Computed values

We ran DFT (PBE) on monoclinic ZrGe$_2$SiO$_8$ (C2) and found that its computed E$_g$ is 4.33 eV.
When MgZnSi2O6 (R3) is calculated with SevenNet-l3i5 (machine-learned potential) (remark: without LO-TO splitting), the maximum zone-center phonon frequency (no LO-TO splitting) is 749 cm^-1.
We ran hybrid DFT (HSE06) on a nanosheet of GeSnS$_2$Se$_2$ and found that its E$_{vac}$ − E$_{VBM}$ is 6.29 eV.
We ran WC on cubic Co (Fm$\bar{3}$m) and found that its θ$_D$ from the mean sound velocity is 521.1 K. Experiment gives Co (Fm-3m) a Debye temperature of 410 K (cubic).
We ran DFT (PBE) on a nanosheet of SnSe$_2$ (keeping the SnS$_2$ lattice) and found that its computed E$_g$ is 0.56 eV.
When monoclinic Ge$_2$HfN$_4$ (Pm) is calculated with HSE06@PBE, the computed E$_g$ is 2.77 eV.
When rutile MgF2 (P42/mnm) (-0.8% uniaxial strain along [110]) is calculated with GW (G₀W₀@PBE), the computed E$_g$ is 11.15 eV. Experiment gives unstrained MgF2 (P42/mnm) a band gap of 12.4 eV (reflectance).
When rock-salt LiCl (Fm-3m) (at 1.5 GPa) is calculated with PBE0, the computed E$_g$ is 8.81 eV. In experiments on LiCl (Fm-3m) at ambient pressure, the band gap is 9.4 eV.
When InGaAlP3 (Cm) is calculated with PET-OMat-S+D3(BJ) (machine-learned potential), the volume is 21.9 Å^3/atom.
We ran DFT (PBE) on tetragonal PbGeC$_2$ (P$\bar{4}$m2) (remark: doubtful: the gap is so narrow that the bands may be crossed or inverted) and found that its computed minimum vertical band gap is 0.097 eV.
When monoclinic Bi$_2$Co$_3$P$_2$ (C2/m) is calculated with WC, the E$_{form}$ is -0.03 eV per atom.
When tetragonal ZrAl$_2$PbO$_6$ (I$\bar{4}$2m) (at 5 gigapascals) is calculated with DFT (r2SCAN), the lattice constant a is 5.179 Å, the cell parameter along the c axis is 7.537 Å, the ρ$_{calc}$ is 7.367 g/cc, the average nearest-neighbor distance is 1.982 Å, the smallest first-neighbour distance of zirconium is 2.124 Å and the maximum first-shell Zr–neighbour separation r$_{max}$ is 2.124 Å.
We ran MACE-MPA-0 (machine-learned potential) on cubic InY$_3$O (Pm$\bar{3}$m) and found that its E$_{form}$ is -1.50 eV per atom.
When hexagonal Ga$_2$CaP$_2$ (P6$_3$/mmc) is calculated with PW91, the computed E$_g$ is 0.16 eV.
We ran PBE+D3(BJ) on trigonal Se (P3221) (-1% biaxial strain in the (0001) plane) and found that its lattice constant a is 4.022 Å, its cell parameter along the c axis is 5.162 Å, its ρ$_{calc}$ is 5.441 g/cc, its average nearest-neighbor distance is 2.450 Å, its smallest first-neighbour distance of selenium is 2.450 Å and its maximum first-shell Se–neighbour separation r$_{max}$ is 2.450 Å. Experimentally, unstrained Se (gray (metallic), hexagonal, P3121) has a density of 4.81 g/cm³ (293 K). Experimentally, unstrained Se (trigonal (A8), P3121) has a = 4.364, c = 4.959 Å.
When trigonal HgCdSTe (P3m1) (biaxially strained by -0.8% in the (0001) plane) is calculated with DFT (PBE), the volume is 31.5 Å^3/atom.